Computed values

NiBSi9C9 (P3m1); DFT-PBE; E_form: 0.02 eV per atom
TaPtSe4 (C2/m); rev-vdW-DF2; D(E) averaged from about 0.2 eV below to about 0.2 eV above E_F: 0.547 states/eV per atom
PbI2, isolated sheet; DFT-PBE; ionization energy: 6.45 eV
ScCu3Ga2O6 (C2/m); DFT-PBEsol; isotropic shear modulus μ (Hill approximation): 53.77 GPa; Hill Young's modulus E_H: 144.9 GPa
InSb3S6 (R3m); DFT-r2SCAN; m_e*: 0.23 m₀
NbSn3S8 (Cmmm), 1.5 GPa; DFT-r2SCAN; D(E) averaged from about 0.4 eV below to about 0.4 eV above E_F: 0.356 states/eV per atom
ScAlO3 (R3), R3 configuration, 50% heteroatomic pairs; DFT-PBE (remark: doubtful: it includes the strain energy of another functional's geometry); E − E(R32 order, 75% unlike pairs): -8.021 meV per atom
Fe5Co2 (Fmmm), +2.4% (001) biaxial strain, out-of-plane dimension fixed; PET-OMat-S (machine-learned potential); E_strained − E_unstrained: 14.94 meV per atom; mean biaxial stress (tension positive): 8.530 GPa
GeSc2Te4, isolated sheet, +2.4% uniaxial strain along the shortest lattice vector, other dimensions fixed; DFT-PBEsol; average nearest-neighbour interatomic distance: 2.864 Å; distance between the outermost atomic planes: 10.16 Å; minimum first-shell coordination distance d_min of Te: 2.813 Å; longest Te–X distance (X = first-shell neighbor): 3.056 Å
Sr2PtSO6 (C2/m); DFT-PBEsol; S-site bond length averaged over the 6 nearest neighbours: 1.695 Å
CoNi2Cu2 (R3m); DFT (LDA); net spin moment: 0.41 μB per atom
WN (F-43m); PBEsol+SOC; D(E) averaged from about 0.2 eV below to about 0.2 eV above E_F: 0.932 states/eV per atom; Fermi-surface average of v_F: 4.206 10⁵ m/s
beta-Si3N4 (P63/m), +1% biaxial strain in the (10-10) plane; DFT-PBEsol; computed E_g^dir: 4.218 eV; vs experimental value: unstrained Si3N4 (c (cubic), Fd-3m): band gap = 4.8 eV
Na3CuI4 (R-3m), 1.5 GPa; HSEsol; computed energy gap: 3.38 eV
MnPdCoPt5 (Pmm2); PW91; D(E) averaged from about 0.2 eV below to about 0.2 eV above E_F: 1.176 states/eV per atom; DOS spin polarization near E_F: -17.99 %; maximum local spin moment: 3.843 Bohr magnetons
CdZnGe4O10 (Amm2), -2.4% (001) biaxial strain, out-of-plane dimension fixed; DFT-PBEsol (remark: doubtful); reciprocal of the direction-averaged inverse hole effective mass: 1.244 m₀
C5Si3 (P3m1), at 2 GPa; DFT-PBEsol; mean atomic volume: 9.0 Å³/atom
La2Au4AgPb (R-3m); PW91; E_form: -0.56 eV per atom
Pb2P2O7 (P2_1/c), +4.5% (001) biaxial strain; GLLB-SC (remark: doubtful); m_e*: 1.14 m₀
hcp Ru (P63/mmc), at 4 GPa; DFT-PBEsol; mean atomic volume: 13.2 Å³/atom; vs experimental value: Ru (P63/mmc) at ambient pressure: volume = 13.57 Å³/atom (diffraction)
BiAs3Se2Te4, isolated sheet; DFT-PBE; average nearest-neighbour interatomic distance: 2.833 Å; distance between the outermost atomic planes: 6.891 Å; length of lattice vector a: 4.068 Å; lattice constant b: 7.081 Å; As-site bond length averaged over the 6 nearest neighbours: 2.871 Å
In2Ga3AlAs6 (Cm), +2% axial strain in the [100] direction; HSE06@PBE; computed E_g^dir: 0.772 eV
LuBi2O4Cl (P4/mmm); DFT-PBE; computed E_g^dir: 1.693 eV
NaGaTe2 (I-42d), constrained to the AgGaTe2 lattice; PBEsol+D3; reciprocal of the direction-averaged inverse hole effective mass: 0.400 m₀
TaSbO5 (Pm), +1.6% (100) biaxial strain; DFT (LDA); mean atomic volume: 13.7 Å³/atom
HfNb3O8 (Immm), +2.4% (010) biaxial strain; MACE-MPA-0 (machine-learned potential); E_strained − E_unstrained: 18.52 meV per atom; mean biaxial stress (tension positive): 9.665 GPa
Sr2Co2O5 (P4/mmm), ferromagnetic; DFT-PBE; length of lattice vector a: 5.542 Å; lattice parameter c: 3.680 Å; mass per unit volume: 5.482 g/cc; average nearest-neighbour interatomic distance: 2.023 Å
HfZr4CN4 (R-3m), +3% (11-20) biaxial strain; DFT (LDA); mean atomic volume: 12.2 Å³/atom
RbNaPb2Cl6 (P4/mmm), 1.5 GPa; PBE+D3; mean atomic volume: 35.3 Å³/atom
NbWMo2S8 (Pmm2); DFT (LDA) (remark: doubtful: it includes the strain energy of another functional's geometry); E_form: -1.11 eV per atom
HfTiO4 (Pmn21); WC; computed energy gap: 3.40 eV; vs experimental value: HfTiO4 (orthorhombic, Pbcn): optical gap = 3.42 eV (film, annealed, indirect allowed transition, XPS Hf:Ti 0.38:0.62, optical absorption)
TaAlAs (C2); DFT-PBE; mean atomic volume: 16.6 Å³/atom